At the hybrid DFT (HSE06) level, the ScAgS₂(112̄0) surface (R3m, #160) (thickness t = 3.7 Å) shows a valence band maximum below the vacuum level of 6.43 eV.
At the r2SCAN+D4 level, a sheet of Bi4SeS5 (Pm) (1 layer) (remark: doubtful) shows a valence band maximum below the vacuum level of 6.40 eV.
According to RPBE, the ordered Sn₀.₅Ge₀.₅O₂(100) surface (Cmmm, #65) (thickness t = 9.8 Å) has a valence band maximum below the vacuum level of 7.60 eV.
At the DFT (PBE) level, the InB₃P₂Sb₂(112̄0) surface (R3m, #160) (thickness t = 7.4 Å) shows a valence band maximum below the vacuum level of 4.94 eV.
At the DFT (PBE) level, the wurtzite mercuric telluride(101̄0) surface (P6₃mc, #186) (thickness t = 8.0 Å) shows a valence band maximum below the vacuum level of 4.84 eV. In the lab, HgTe (F-43m) shows an ionisation energy of 5.5 eV (photoelectric threshold).
According to HSE06@PBE, the (100) surface of HfSiO4 (I-4m2) (3.7 Å film) has a valence band maximum below the vacuum level of 8.64 eV.
According to DFT (PBE), a sheet of NbMoS4 (Cm) (1 layer) has a valence band maximum below the vacuum level of 6.02 eV.
At the HSE06@PBE level, the ordered Cd₀.₅Zn₀.₅Se(112̄0) surface (P3m1, #156) (thickness t = 4.1 Å) shows a valence band maximum below the vacuum level of 6.62 eV.
According to DFT-LDA, the Li₂NbBiO₆(112̄0) surface (R3̄, #148) (thickness t = 7.9 Å) has a valence band maximum below the vacuum level of 7.23 eV.
According to DFT-LDA, the ordered In₀.₅Ga₀.₅P₀.₅As₀.₅(100) surface (Pmn2₁, #31) (thickness t = 4.1 Å) has a valence band maximum below the vacuum level of 5.49 eV.
At the PBE0@PBE level, the (111) surface of Mg₃P₂ (trimagnesium diphosphide) (Pn3̄m, #224) (thickness t = 10.4 Å) shows a valence band maximum below the vacuum level of 5.00 eV.
According to hybrid DFT (HSE06), the (101) surface of rutile TiO2 (P42/mnm) (12.5 Å film) has a valence band maximum below the vacuum level of 7.60 eV. Experimentally, TiO2 (P42/mnm) has an ionisation energy of 7.36 eV (single crystal, (001) face, photoelectron spectroscopy).
At the optB88-vdW level, a 2D sheet of ordered W₀.₅Mo₀.₅Se₂ (Pmma, #51) (3-layer) shows a valence band maximum below the vacuum level of 5.09 eV.
At the DFT-LDA level, a sheet of CdI2-type MgI2 (P-3m1) (3 layers) shows a valence band maximum below the vacuum level of 6.59 eV.
At the hybrid DFT (HSE06) level, a neutral Mg antisite on the Cd site in a sheet of ordered Mg₀.₅Cd₀.₅I₂ (36 atoms per supercell) shows a valence band maximum below the vacuum level of 6.97 eV.
According to HSEsol, the B3 aluminium arsenide(110) surface (thickness t = 8.1 Å) has a valence band maximum below the vacuum level of 5.88 eV. Experimentally, AlAs (F-43m) has an ionisation energy of 6 eV.
According to HSE06@PBE, the SnGe₂SeTe₂(112̄0) surface (P3m1, #156) (thickness t = 6.3 Å) has a valence band maximum below the vacuum level of 5.10 eV.
At the DFT (PBE) level, the (0001) surface of 4H-Ge (P63/mmc) (13.2 Å film, hydrogen-capped) shows a valence band maximum below the vacuum level of 4.38 eV.
According to HSE06@PBE, the (11-20) surface of RbLaO2 (R-3m) (5.6 Å film) has a valence band maximum below the vacuum level of 3.83 eV.
At the DFT (PBEsol) level, the (110) surface of chalcopyrite CuInSe2 (I-42d) (8.2 Å film) shows a valence band maximum below the vacuum level of 5.06 eV. In the lab, CuInSe2 (I-42d) shows an ionisation energy of 5.65 eV (single crystal, (011) face, photoelectron spectroscopy).
According to DFT (PBE), the ordered PbS₀.₅Te₀.₅(112̄0) surface (P3m1, #156) (thickness t = 6.5 Å) has a valence band maximum below the vacuum level of 4.55 eV.
According to DFT (PBE), a 2D sheet of α-germanium monoselenide (1-layer) has a valence band maximum below the vacuum level of 4.52 eV. Measurements on GeSe (orthorhombic (GeS-type, Pnma)) find an ionisation energy of 5.47 eV (photoemission).
At the DFT (r2SCAN) level, the In₂PBr(100) surface (Pmn2₁, #31) (thickness t = 8.3 Å) shows a valence band maximum below the vacuum level of 5.10 eV.
At the DFT-LDA level, the Al₂AsN(010) surface (Cm, #8) (thickness t = 5.4 Å) shows a valence band maximum below the vacuum level of 4.88 eV.
According to DFT-LDA, a sheet of PbZnO2 (P4mm) (3 layers) (remark: doubtful) has a valence band maximum below the vacuum level of 4.43 eV.
At the DFT-LDA level, the MgGeO₂(001) surface (Pnma, #62) (thickness t = 5.0 Å) shows a valence band maximum below the vacuum level of 6.18 eV.
According to HSEsol, the (001) surface of diamond cubic Si (Fd-3m) (13.7 Å film, hydrogen-capped) has a valence band maximum below the vacuum level of 5.35 eV.
According to DFT (r2SCAN), the ordered NbAs₀.₅P₀.₅(010) surface (Imm2, #44) (thickness t = 3.4 Å) has a valence band maximum below the vacuum level of 4.95 eV.
According to DFT (PBE), the ferroelectric LN(112̄0) surface (R3c, #161) (thickness t = 7.8 Å) has a valence band maximum below the vacuum level of 7.17 eV.
At the PBE+D3(BJ) level, the ordered Ga₀.₅Al₀.₅P(112̄0) surface (R3m, #160) (thickness t = 11.7 Å) shows a valence band maximum below the vacuum level of 5.53 eV.
According to DFT (PBEsol), the BaAgBi(112̄0) surface (P6₃/mmc, #194) (thickness t = 9.8 Å) has a valence band maximum below the vacuum level of 3.54 eV.
At the DFT (PBE) level, the (010) surface of Ta₂O₅ (tantalum(V) oxide) (Pmmn, #59) (thickness t = 13.0 Å) shows a valence band maximum below the vacuum level of 5.32 eV.